Calculated properties

BaFeIrP2 [I4/mmm], random alloy
functional: r²SCAN
mean sizes of spin moments in atomic spheres (Fe): 1.59 μB

BaF4GeO [Pbcm], K_Ba, under the most favorable growth conditions for the defect
functional: r2SCAN with HSE06 band edges
remark: further charges may be stable
formation energy with Fermi level in mid gap: 0.10 eV

P2O3 (phosphorus(III) oxide) [P21]
functional: r2SCAN+rVV10
volume: 14.0 Å³/atom
measured: P2O3 (P21/m): volume = 16.60 Å³/atom (diffraction)

ordered FeSe1.5S0.5 [Pm], (001) face, terminated by S over Fe and, on the other side, terminated by Se over Fe and Se
functional: r²SCAN
mean surface energy: 1.19 J/m²
mean tensile surface stress averaged over directions: 0.3 N/m